First-principles data

Calculations on antiperovskite Ca₃SnO (biaxially strained by +1.5% in the (110) plane) with LDA yield a volume of 22 Å³ per atom. Measurements on unstrained Ca3SnO (Pm-3m) find a volume of 22.59 Å³/atom (diffraction).
Calculations on Ra₂YSbO₆ (No. 225) with BEEF-vdW yield a Debye temperature (elastic) of 413.3 K.
With r²SCAN, we obtain for AgPdIn₂Bi₂ (No. 22) (remark: without LO-TO splitting) a highest phonon wavenumber at q = 0 (without LO–TO splitting) of 145 cm^-1.
Calculations on Hg4CdS3Se2 (I4mm) with vdW-DF-cx yield a volume of 21 Å³ per atom.
Calculations on InGa3P3Sb (P3m1) with r²SCAN (remark: without LO-TO splitting) yield a highest phonon wavenumber at q = 0 (without LO–TO splitting) of 365 cm^-1.
With r²SCAN, we obtain for SrGa₄ (No. 69) a unit-cell parameter a of 6.264 angstrom, a lattice constant b of 6.268 angstrom, a unit-cell edge length c of 10.67 angstrom, a ρ of 5.809 g/cm^3, an average nearest-neighbor distance of 2.732 angstrom and a mean nearest-neighbour (NN) distance of gallium for a coordination number of 4 of 2.613 angstrom.
Calculations on TlIn₃H₄Se₄ (No. 1) with vdW-DF-cx (remark: doubtful: it includes the strain energy of another functional's geometry) yield a heat of formation of -0.2 eV/atom.
Calculations on PtRuAl2 (Fm-3m) with r²SCAN yield a heat of formation of -1.0 eV/atom.
With GFN1-xTB (tight binding), we obtain for Sn₃GeSi (No. 160) (remark: without LO-TO splitting) a highest phonon wavenumber at q = 0 (without LO–TO splitting) of 377 cm^-1.
With HSE06, we obtain for Al₅P₂As₃ (No. 5) a calculated band gap of 2.1 eV.
With r²SCAN, we obtain for MgPd₂Al (No. 225) an electron-phonon coupling parameter of 0.320 and a mean free path le of conduction electrons at 300 K of 18.14 nm.
With HSE06, we obtain for ZnTiTeO₆ (No. 149) a calculated lowest direct band-gap energy E_dir of 3.885 eV.
With PBEsol, we obtain for Al2O3 (R3m) (+2.4% biaxial strain in the (10-10) plane) a volume of 9 Å³ per atom. Experimentally, unstrained Al2O3 (R-3c) has a volume of 8.47 Å³/atom (diffraction).
With r²SCAN, we obtain for Ti₂TaSn (No. 225) a volume of 18 Å³ per atom.
With r2SCAN+D4, we obtain for Ga₄BAs₅ (No. 119) (+1% uniaxial strain parallel to [100]) a calculated band gap of 0.7 eV.
Calculations on RuLiZn₂ (No. 225) with WC yield a density of states N(E) averaged over approximately EF ± 0.2 eV of 0.457 states/eV per atom.